First-principles data

r2SCAN+U gives triclinic Cu1 Nd2 O14 S2 Te2 [P1̄] a volume of 14.2 Å³/atom. Measurements on it find a volume of 14.09 Å³/atom (298 K, diffraction).
r2SCAN+rVV10 gives triclinic Hg2 I8 Mo3 [P1̄] a volume of 34.3 Å³/atom.
r2SCAN+rVV10 predicts that orthorhombic Ca1 In1 Se8 Y3 Zn1 [Pmn2₁] has a volume of 28.1 Å³/atom.
r2SCAN predicts that monoclinic Ge1 Sb7 [Pm] has a volume of 30.6 Å³/atom.
r2SCAN gives monoclinic Ag23 O32 Sb7 Sn1 Tc1 [C2] a volume of 14.1 Å³/atom.
r2SCAN+rVV10 gives tetragonal Be4 I1 P1 Te2 [I4̄2m] a volume of 21.1 Å³/atom.
r2SCAN gives hexagonal Ga1 Ge1 Mo1 [P6₁22] a volume of 15.0 Å³/atom.
optB86b-vdW gives PbBi5O7(NO3)4F [P1] a volume of 13.0 Å³/atom.
r2SCAN+rVV10 predicts that rhombohedral Pd1 Se3 Sr4 [R3̄m] has a volume of 30.1 Å³/atom.
HSE06 gives tetragonal Mo6 O12 Pb1 [I4/m] a volume of 11.7 Å³/atom.
r2SCAN gives triclinic Nb1 Sn16 Y7 [P1̄] a volume of 25.6 Å³/atom.
HSE06+D3 predicts that P2O3 [P21] has a volume of 13.3 Å³/atom. Measurements on P2O3 (P21/m) find a volume of 16.60 Å³/atom (diffraction).